Calculated properties

formula & space group & system & theory & result & experimental value \\
\hline
SrAu3Ga2 intermetallic & Pnma & NSP calculation & r2SCAN & volume 21 Å³ per atom & - \\
YAlO3 (yttrium monoaluminate) & Pnma & - & AFQMC on the volume (with the RPA's size correction) & bulk modulus from auxiliary-field quantum Monte Carlo 206.9 GPa; AFQMC atomic volume 10.21 Å³ per atom; ΔV/V (AFQMC − DFT) 0.3 % & bulk modulus 192 GPa (GdFeO3-type perovskite, isothermal, from high-pressure compression); YAlO3 (P63/mmc): volume 12.34 Å³/atom (diffraction) \\
NaOCN & R3m & - & HSE06 & calculated VBM–CBM gap 6.0 eV & - \\
Li2HfTeO6 & R3 & - & r2SCAN & rigidity modulus 104 GPa; Young modulus 249 GPa & - \\
Ba2CoNi4Si4 (barium cobalt nickel silicide) & C2/m & - & r2SCAN & volume 18 Å³ per atom & - \\
Ca6FeRh3O12 (calcium iron rhodium oxide) & R32 & - & r2SCAN+U & largest local moment 3.94 Bohr magnetons; spontaneous magnetization 0.00 T; magnetic energy difference ΔE = E_other − E_FM (lowest-energy other order) -2 meV per magnetic atom & - \\
PdCdSb (palladium cadmium antimonide) & F-43m & - & derived from the RPA on a second structure type (on r2SCAN's orbitals) & magnitude of the RPA energy difference from the ZrBeSi-type phase 233 meV atom⁻¹ & - \\
Fe2P2O7 & P21/c & - & HSE06 & net magnetization 0.0 μB per atom & - \\
skutterudite CeRu4Sb12 & - & - & r2SCAN & ΔH_f -0.4 eV atom⁻¹ & - \\
(010)-oriented β-nickelous oxalate surface & - & - & r2SCAN+U & specific surface energy 0.4 J/m^2 & - \\
CuS2 & Pa-3 & (511) surface & r2SCAN & specific surface energy 0.4 J/m^2 & - \\
YI3 (yttrium triiodide) & R-3 & - & r2SCAN+rVV10 & ΔH_f -1.6 eV atom⁻¹ & formation enthalpy -147.4 kcal/mol, or -1.598 eV/atom (298 K) \\
YZr4N4 & I4/m & - & r2SCAN & ΔH_f -1.7 eV atom⁻¹ & - \\
ZrTi2Ni9 & R-3m & - & r2SCAN & volume 12 Å³ per atom & - \\
LaAu3In4 & P4/mmm & - & r2SCAN & bulk modulus K 84 GPa & - \\
S & Pnnm & - & the RPA on formation and cohesion (on r2SCAN's orbitals) & RPA cohesive energy 2.71 eV atom⁻¹; RPA-calculated E_form 0.03 eV atom⁻¹ & S (Fddd): cohesive energy 279 kJ/mol, or 2.89 eV per atom (atomization enthalpy at 298 K); S (monoclinic, P21/c): formation enthalpy 0.29 kJ/mol (298.15 K, relative to rhombic sulfur) \\